DFT results

Sn2ZnHf9 in P4/mmm, No. 123 by r2SCAN => formation enthalpy -0.20 eV atom⁻¹
hexagonal GeO2 by r2SCAN => formation enthalpy -1.76 eV atom⁻¹ [measured: formation enthalpy -550 kJ/mol (298 K, thermochemical tables)]
cubic TaKO3 by r2SCAN => formation enthalpy -2.93 eV atom⁻¹ [measured: formation enthalpy -1408 kJ/mol (perovskite, powder, calorimetry)]
Re3Bi2O12 in I4/mmm, No. 139 by r2SCAN => formation enthalpy -1.65 eV atom⁻¹
SnK3CsGe8 in I4mm, No. 107 by r2SCANh => formation enthalpy -0.13 eV atom⁻¹
ZnOs3Hf4 in P4/mmm, No. 123 by r2SCAN => formation enthalpy -0.65 eV atom⁻¹
CoLaSi in P4/nmm, No. 129 by r2SCAN => formation enthalpy -0.64 eV atom⁻¹
MoTaC2 in P4/mmm, No. 123 by r2SCAN => formation enthalpy -0.26 eV atom⁻¹
TaSrN2 in R-3m, No. 166 by r2SCAN => formation enthalpy -1.21 eV atom⁻¹
PrHS in P6_3/mmc, No. 194 by r2SCAN => formation enthalpy -1.75 eV atom⁻¹
Nb2YK2CsO8 in P3m1, No. 156 by r2SCAN => formation enthalpy -2.81 eV atom⁻¹
KYC3 in Pmmn by r2SCAN => formation enthalpy -0.15 eV atom⁻¹